According to HSE, monoclinic La₂MoO₆ [P2₁/c] has an a of 5.577 Å, a lattice parameter b of 6.203 Å and a c lattice constant of 9.212 Å.
At the WC level, a (1 0 0)-oriented surface of orthorhombic Ba₂HgSbBi [Cmc2₁] (4.9 Å film) shows an ionization potential (IP) of 2.64 eV.
According to GGA-PBEsol, tetragonal TaNb₂O₆ [P4₂/mnm] has a lowest zone-center optical phonon frequency (negative if imaginary) of -49.22 cm^-1.
At the r²SCAN level, a neutral P-on-Al antisite (site 2 of 2) in tetragonal InAl₄P₂As₃ [I4̄m2] (30-atom cell, from the pure elements) shows an energy of formation of 3.30 eV.
According to r2SCAN+D4, monoclinic In₅GaSb₆ [C2] has a cell volume per atom of 33.7 Å3/atom.
At the r²SCAN level, orthorhombic LiEuO₂ [Pnma] shows a cell volume per atom of 13.1 Å3/atom.
At the HISS level, a (1 0 0)-oriented surface of tetragonal Be₂Zn₃SSe₄ [I4̄m2] (5.7 Å film) (remark: doubtful: it includes the strain energy of another functional's geometry) shows a surface formation energy of 0.48 J m⁻².
According to HSE, Mg replacing Ca in hexagonal Ca₂PdCuP₂ [P6̄m2] (1 in 18) has a N(E) within ~0.4 eV of E_F of 0.137 states/eV per atom.
At the GGA-PBEsol level, a neutral H interstitial defect in hexagonal La₃Au₂Ag₃ [P6̄2m] (24-atom cell, from the pure elements) shows an energy of formation of -0.50 eV.
According to HISS+SOC, orthorhombic Ti₃MoSi₄ [Cmc2₁] has a computed E_g of 0.00 eV.
According to GGA-PBEsol, a neutral Sr-site vacancy in tetragonal SrMg₆Ga₂ [P4/mmm] (36-atom cell) has a N(E) within ~0.4 eV of E_F of 0.436 states/eV per atom.
According to HSE06+D3, LuOBr [R-3m] has a cell volume per atom of 20.2 Å3/atom. Measurements on LuOBr (P4/nmm) find a volume of 19.73 Å³/atom (293 K, diffraction).
At the HSE level, monoclinic Sr₃IrO₆ [C2/m] shows a net spin moment of 0.30 μB per atom.
According to HSE, Ag replacing Mo in orthorhombic Ta₃W₂Mo [Cmmm] (16.7% Ag) has a N(E) within ~0.4 eV of E_F of 0.562 states/eV per atom.
According to GGA-PBEsol, a neutral Hf-on-La antisite in LaHf2Ir2 [I4/mmm] (25-atom cell) has a N(E) within ~0.4 eV of E_F of 0.792 states/eV per atom.
At the BEEF-vdW level, the (110) surface of RuPdGa2 [Fm-3m] (6.4 Å film) shows a work function φ of 4.94 eV.
At the r²SCAN level, the (100) surface of La4In2O [I4/mmm] (7.3 Å film) shows a N(E) within ~0.2 eV of E_F of 1.241 states/eV per atom.
At the r²SCAN level, a neutral Sn-on-Au antisite in cubic CuAuSn [F4̄3m] (24-atom cell, from the pure elements) (remark: doubtful) shows an energy of formation of 0.18 eV.
At the GAM level, a neutral Cd-on-Zr antisite in ZrCd3 [Pm-3m] (32-atom cell, Cd-rich) (remark: doubtful: it includes the strain energy of another functional's geometry) shows an energy of formation of 0.65 eV.
At the SOGGA11 level, a neutral Ni vacancy in CaNi4Sb2 [P42/mnm] (28-atom cell, from the pure elements) (remark: doubtful: it includes the strain energy of another functional's geometry) shows an energy of formation of 0.67 eV.
At the r²SCAN level, hexagonal NbV₂ [P6₃/mmc] shows a N(E) within ~0.4 eV of E_F of 1.009 states/eV per atom.
According to r²SCAN, P replacing O (site 3 of 4) in triclinic Li₆Nb₂O₇ [P1̄] (3.57% P) has an a of 5.262 Å, a lattice parameter b of 5.309 Å, a c lattice constant of 6.084 Å, a ⟨d_NN⟩ (dopant site, 6-fold coordination) of 2.357 Å and a relative change in volume per atom of 3.131 %.
At the GAM level, a (112̄0)-oriented surface of hexagonal ordered Ba₀.₅Ca₀.₅As [P6̄m2] (7.1 Å film) (remark: doubtful: the cells may differ in a second way, such as a distortion that only some of them made, so their differences needn't come from the stated change) shows a work function φ of 2.69 eV.
According to r²SCAN, orthorhombic Pt₄NiGa [Cmmm] has a N(E) within ~0.2 eV of E_F of 0.588 states/eV per atom, a spin polarization near E_F of -27.12 % and a maximum local spin moment of 0.897 μ_B.
At the MGGAC level, the (110) surface of MgPd2Sb [Fm-3m] (11.4 Å film) shows a work function φ of 4.40 eV.
According to HISS, tetragonal ScRhIn₅ [P4/mmm] has a N(E) within ~0.4 eV of E_F of 0.264 states/eV per atom.
According to r²SCAN, a neutral H vacancy in LiH2SeI [Pmma] (40-atom cell, from the pure elements) has an energy of formation of 1.01 eV.
According to HISS, monoclinic V₅Pd [C2/m] has a N(E) within ~0.4 eV of E_F of 0.664 states/eV per atom.
At the WC level, Sn substituting for Ge in GeSi5 [Amm2] (1 in 12) (remark: doubtful: it includes the strain energy of another functional's geometry) shows a ΔE_sub of 0.45 eV.
According to DFT-LDA, a (112̄0)-oriented surface of rhombohedral V₂CS [R3̄m] (9.1 Å film) has a work function φ of 4.29 eV.
According to rVV10, tetragonal Nb₅Se₂ [I4/mmm] has a lowest zone-center optical phonon frequency (negative if imaginary) of 22.43 cm^-1.
At the HSE level, Cu replacing Zn in orthorhombic LaPt₄Zn [Cmmm] (1 in 6) shows a N(E) within ~0.4 eV of E_F of 0.339 states/eV per atom.